compound  space group  case  method  remark  result  expt.
HCl₃  P2₁/m, No. 11  -  RPA@r²SCAN  doubtful: it includes the strain energy of another functional's geometry  formation enthalpy -0.32 eV/atom  -
Al3Y3AgCuZn  P-6  -  PET-OMat-S (machine-learned potential)  -  stiffness matrix element C44 59.09 GPa; ν (Hill average) 0.291; aggregate compressional wave velocity VP 4.862 km s⁻¹; polycrystalline shear wave velocity 2.639 km s⁻¹; elastic-constant Debye temperature TD 321.1 K  -
MgAl2O4 spinel  Fd-3m  -0.5% biaxial strain in the (110) plane  SCAN  -  calculated bandgap energy 6.19 eV  -
FePtB₂  Amm2, No. 38  -  r²SCAN+rVV10  doubtful: it includes the strain energy of another functional's geometry  formation enthalpy -0.05 eV/atom  -
LaSc₃Co₄Ge₂Si₂  I4mm, No. 107  -1% (001) biaxial strain  HSE  -  calculated bandgap energy 0.00 eV  -
V₈O₁₅  P1̄, No. 2  -  HSE  -  maximum site-projected spin moment 1.355 Bohr magnetons  -
Cu₂InSn  Pmc2₁, No. 26  -  r²SCAN  -  E − E(Pmmn) 53.92 meV per atom  -
MgCdHg2Se4  P3m1  P3m1 order with 30% unlike pairs  HSE  -  formation enthalpy -0.69 eV/atom  -
V₂Al  Cmcm, No. 63  -  r²SCAN  -  formation enthalpy -0.20 eV/atom  -
Heusler MnFe₂Si  -  -  PET-OMat-S (machine-learned potential)  -  mean atomic volume 10.9 Å^3/atom  volume = 10.92 Å³/atom (diffraction)
C₄H₁₂F₄O₂Se₂Sn₂  P1̄, No. 2  uniaxial strain ∥ [100]: +2.4%  r²SCAN+D3(BJ)-ATM  -  calculated bandgap energy 4.02 eV  -
La₃Cu₂Zn₄  C2/m, No. 12  applied [100]–[010] shear of +2.4%  HISS  -  density of electronic states g(E) within roughly 0.2 eV on either side of the Fermi level 0.659 states/eV per atom; ΔE vs. the undeformed cell 0.569 meV per atom; shear stress 0.391 GPa  -
HfTi₂Mo₂N₅  R3m, No. 160  -  GGA-PBEsol  -  mean atomic volume 9.9 Å^3/atom  -
SrPdAl2  P21/m  -  PET-OMat-S (machine-learned potential)  -  formation enthalpy -0.62 eV/atom  -
Zr₃Rh₂Cu  P4/mmm, No. 123  -  SevenNet-0 (machine-learned potential)  -  stiffness matrix element C11 133.2 GPa; stiffness matrix element C12 139.7 GPa; stiffness matrix element C13 124.7 GPa; stiffness matrix element C33 134.2 GPa; stiffness matrix element C44 26.70 GPa  -
Y₃ScO₆  R3̄, No. 148  +1.5% (101̄0) biaxial strain  r²SCAN  -  effective mass of electrons 0.57 m₀  -
KLi₂LaBi₂  P3̄m1, No. 164  -  HSE  -  calculated Eg (direct) 1.460 eV; directionally averaged hole effective mass (harmonic mean) 0.209 m₀  -
LaCoSn6  P4/mmm  -  HSE  -  mean atomic volume 26.1 Å^3/atom  -
CaSnO3  R-3  -4.5% biaxial strain in the (0001) plane  GGA-PBEsol  -  directionally averaged hole effective mass (harmonic mean) 2.346 m₀; direction-averaged in-plane stress σip (positive for tension) -14.12 GPa  -
La₂Pd₂Tl  P4/mbm, No. 127  -  MACE-MPA-0 (machine-learned potential)  -  stiffness matrix element C44 29.89 GPa; ν (Hill average) 0.316; aggregate compressional wave velocity VP 3.276 km s⁻¹; polycrystalline shear wave velocity 1.700 km s⁻¹; elastic-constant Debye temperature TD 192.6 K  -
C₄Br₂F₆Te  C2/c, No. 15  at a pressure of 3 GPa  vdW-DF2  -  directionally averaged hole effective mass (harmonic mean) 1.611 m₀  -
BaGeV2O8  P-3m1  -  r²SCAN  -  ρ 4.036 g cm⁻³; average nearest-neighbour interatomic distance 1.806 Å; a 5.422 Å; c-axis length 7.109 Å; mean bond length between the Ge site and its 6 nearest neighbours 1.868 Å  -
Li₁₀SiP₂Se₁₂  P4₂mc, No. 105  -  HSE  -  mean atomic volume 22.5 Å^3/atom  -
Ti₃Te₄  R3̄m, No. 166  -  OFR2  doubtful: it includes the strain energy of another functional's geometry  formation enthalpy -0.50 eV/atom  -
C₄H₅ClN₂O₄  P2₁/c, No. 14  at a pressure of 6 GPa  HSE06+D3  doubtful  directionally averaged hole effective mass (harmonic mean) 4.067 m₀  -
C2H18CdN2O12S2  P-1  -0.8% biaxial strain in the (001) plane  r²SCAN+D3(BJ)  doubtful: the cell isn't fully relaxed  directionally averaged hole effective mass (harmonic mean) 3.589 m₀; ΔE vs. the undeformed cell 0.294 meV per atom; direction-averaged in-plane stress σip (positive for tension) -0.684 GPa  -
Sc2GeTe  P-3m1  -  BEEF-vdW  -  density of electronic states g(E) within roughly 0.4 eV on either side of the Fermi level 0.679 states/eV per atom  -
C10H8Br2F2Sb2Pt  P-1  +2% biaxial strain in the (100) plane  HSE06+D3  -  longest C bond length in the first coordination shell 1.398 Å  -
COS  R3m, No. 160  at a pressure of 3 GPa  rev-vdW-DF2  -  effective mass of electrons 1.34 m₀  -
MgPd₄Zn₂Ga  Cmmm, No. 65  at a pressure of 4 GPa  r²SCAN  -  a 5.750 Å; b-axis lattice constant 17.32 Å; c-axis length 6.789 Å; ρ 9.587 g cm⁻³; average nearest-neighbour interatomic distance 2.629 Å; d_min(Zn–first shell) 2.633 Å  -
Sc5CuSe6S2  R3m  +0.5% biaxial strain in the (0001) plane  CHGNet 0.3.0+D3(BJ) (machine-learned potential)  -  ΔE vs. the undeformed cell 0.199 meV per atom; direction-averaged in-plane stress σip (positive for tension) 0.263 GPa  -
Li₂ThAs₂  P3̄m1, No. 164  -  PET-OMat-S (machine-learned potential)  -  stiffness matrix element C44 30.25 GPa; ν (Hill average) 0.223; aggregate compressional wave velocity VP 4.096 km s⁻¹; polycrystalline shear wave velocity 2.445 km s⁻¹; elastic-constant Debye temperature TD 285.7 K  -